| compound | symmetry | system | expt. | method | volume [Å³ per atom] |
|---|---|---|---|---|---|
| Sr2BaGa | P4mm | - | - | MS1 | 45 |
| GaB₂NP₂ | P3m1 | - | - | PBEsol | 12 |
| HfTiGe₂O₈ | I4̄ | - | - | PET-MAD-S 1.6 (machine-learned potential) | 10 |
| Ag4SrSb2 | R-3m | - | volume 23.19 Å³/atom (295 K, diffraction) | HSE06 | 24 |
| In₂Ga₂P₃As | Cmm2 | - | - | mBEEF | 24 |
| GeF4 | I-43m | at 6 GPa | GeF4 (I-43m) at ambient pressure: volume 16.50 Å³/atom (diffraction) | PBEsol+D3 | 12 |
| NbNi₂Ga | P4/mmm | - | - | PBEsol | 13 |
| HfTiNS | P3̄m1 | - | - | r²SCAN+SOC | 13 |